Computed values

| Crystal | Space group | Case | measured | Functional | Remark | Result |
|---|---|---|---|---|---|---|
| tetragonal BFN (Ba₂FeNbO₆) | P4/mmm | - | - | GGA-PBEsol | not the ground state | formation energy from the elements -2.59 eV per atom |
| NiAs-type MoN | P63/mmc | -3% uniaxial strain along [1-100] | unstrained MoN (P63mc): band gap = 0 eV (a metal, no gap) | LAK | - | theoretical VBM–CBM gap 0.00 eV |
| orthorhombic C₅Si₄Ta | Imm2 | - | - | MACE-MPA-0 (machine-learned potential) | - | K0 184 GPa |
| hexagonal ordered CdS₀.₅Se₀.₅ | P6̄m2 | ε_biax = +2.4% in the (0001) plane, all other strains zero | - | GGA-PBEsol | without LO-TO splitting | ω_max(Γ) 195 cm-1 |
| orthorhombic GeSe₈SiSn₂ | Pmmm | - | - | r2SCAN meta-GGA | - | formation energy from the elements -0.08 eV per atom |
| InAlPAs | Pmm2 | -1% uniaxial strain along [100] | - | PBEsol+D3(BJ) | - | reciprocal of the direction-averaged inverse hole effective mass 0.179 m0 |
| cubic PbSi | F4̄3m | - | - | GGA-PBE | doubtful | near-Fermi-level density of states (DOS, window half-width ≈ 0.2 eV) 0.117 states/eV per atom |
| orthorhombic O₁₀Sn₃Ti₂ | Cmmm | - | - | MACE-MPA-0 (machine-learned potential) | - | frequency of the lowest Γ-point optical mode (negative values denote imaginary frequencies) 71.98 cm-1 |
| Ca2Tl3VO6 | Fddd | - | - | PBE+U | - | largest local spin magnetic moment μ_spin 0.000 μ_B |
| orthorhombic CoNi₃Si₈ | Pmmm | biaxially strained by -1% in the (001) plane | - | GGA-PBE | doubtful | near-Fermi-level density of states (DOS, window half-width ≈ 0.4 eV) 0.207 states/eV per atom |
| β-Sn | I41/amd | +3% biaxial strain in the (001) plane, other dimensions held | - | CHGNet 0.3.0 (machine-learned potential) | - | strain-induced change in total energy 11.79 meV/atom; average in-plane stress (tensile positive) 1.950 GPa |
| orthorhombic mercury thiogallate (HgGa₂S₄) | Fmm2 | - | HgGa2S4 (chalcopyrite type, I-4): density = 4.95 g/cm³ | r2SCAN meta-GGA | - | ρ 4.904 g/cm³; average nearest-neighbour interatomic distance 2.335 Å |
| hexagonal CCaFKO₃ | P6̄m2 | ε_biax = +2% in the (0001) plane, all other strains zero | - | GGA-PBE | - | theoretical VBM–CBM gap 4.24 eV |
| monoclinic Hf₂O₈TiV | Cm | biaxially strained by +1% in the (100) plane | - | r2SCAN meta-GGA | - | a 12.45 Å; length of lattice vector b 3.905 Å; lattice constant c 6.790 Å; ρ 6.125 g/cm³; average nearest-neighbour interatomic distance 1.893 Å; shortest bond length from V to its first coordination sphere 1.748 Å |
| trigonal As₃B₅GaP₃ | P3m1 | +1.5% uniaxial strain parallel to [0001] | - | GGA-PBEsol | - | V/N 13.9 Å³ per atom |
| WTi2SnS8 | C2/m | - | - | PET-MAD-S 1.6 (machine-learned potential) | - | V/N 20.5 Å³ per atom |
| orthorhombic B₂C₄Cr₄Mn₁₉ | Imm2 | - | - | GGA-PBE | - | formation energy from the elements -0.13 eV per atom |
| CdCePd | P-62m | - | - | DFT-LDA | - | total magnetic moment per atom 0.20 Bohr magnetons per atom |
| tetragonal Al₄CoFe₂Rh | P4/mmm | - | - | GGA-PBE | doubtful | near-Fermi-level density of states (DOS, window half-width ≈ 0.2 eV) 0.665 states/eV per atom |
| monoclinic ordered PbS₀.₇₅Te₀.₂₅ | Cm | - | - | GGA-PBEsol | - | ρ 6.543 g/cm³; average nearest-neighbour interatomic distance 2.836 Å; a 15.56 Å; length of lattice vector b 4.505 Å; lattice constant c 9.736 Å; β angle of the conventional unit cell 128.5 degrees |
| marcasite-type RuAs2 | Pnnm | at 4 GPa | - | MACE-MPA-0 (machine-learned potential) | without LO-TO splitting | ω_max(Γ) 275 cm-1 |
| tetragonal CHfN₂Ti₂ | I4mm | biaxially strained by +2.4% in the (001) plane | - | GGA-PBEsol | - | V/N 10.7 Å³ per atom |
| cubic CuTa | Pm3̄m | - | - | RPBE | - | V/N 15.4 Å³ per atom |
| Ag4CTe6O | P-62m | - | - | r2SCAN meta-GGA | - | near-Fermi-level density of states (DOS, window half-width ≈ 0.4 eV) 0.468 states/eV per atom |
| Ni2STe | Cm | - | - | GGA-PBEsol | - | V/N 17.2 Å³ per atom |
| VNiSi | F-43m | - | - | DFT-LDA | - | formation energy from the elements -0.37 eV per atom |
| AsScSe₂Te | - | freestanding sheet | - | HSE06 hybrid DFT | doubtful: the step to a band edge, which was taken from another method's bands, may not hold here | theoretical direct band gap 1.944 eV |
| rhombohedral CdMg₂O₄Zn | R3m | - | - | SevenNet-l3i5 (machine-learned potential) | - | formation energy from the elements -1.90 eV per atom |
| GaAl2B2As5 | Imm2 | - | - | r2SCAN meta-GGA | - | longest As bond length in the first coordination shell 2.414 Å |
| rhombohedral Cd₇Se₂Te₅ | R3m | fixed Hg₇Se₂Te₅ cell | - | GGA-PBE | - | average nearest-neighbour interatomic distance 2.806 Å; Cd-site bond length averaged over the 4 nearest neighbours 2.838 Å |
| NiCu | R-3m | on the lattice of PtCu | - | LAK | - | total magnetic moment per atom 0.51 Bohr magnetons per atom |
| tetragonal AIS | - | biaxially strained by -2% in the (110) plane | - | SevenNet-l3i5 (machine-learned potential) | - | frequency of the lowest Γ-point optical mode (negative values denote imaginary frequencies) 34.27 cm-1 |